{"compound": "galena (PbS)", "space_group": "Fm-3m", "system": "+4.5% uniaxial strain along [110]", "method": "DFT-PBEsol", "remark": "doubtful: the gap is so narrow that the bands may be crossed or inverted", "calculated band gap Eg [eV]": 0.1, "experiment": "unstrained PbS (Fm-3m): band gap = 0.41 eV (bulk)"}
{"compound": "half-Heusler ScNiBi", "system": "-2.4% biaxial (001) strain at constant perpendicular cell length", "method": "GW (G0W0 from PBE)", "calculated band gap Eg [eV]": 0.5}
{"compound": "lonsdaleite Si", "system": "biaxially strained by -2.25% in the (0001) plane", "method": "HSE06@PBE", "calculated band gap Eg [eV]": 1.0, "experiment": "unstrained Si (4-layer polytype, P63/mmc): band gap = 1.2 eV (optical transmission)"}
{"compound": "Lu8Te", "space_group": "P-62m", "system": "-2% uniaxial strain along [11-20]", "method": "DFT-r2SCAN", "calculated band gap Eg [eV]": 0.0}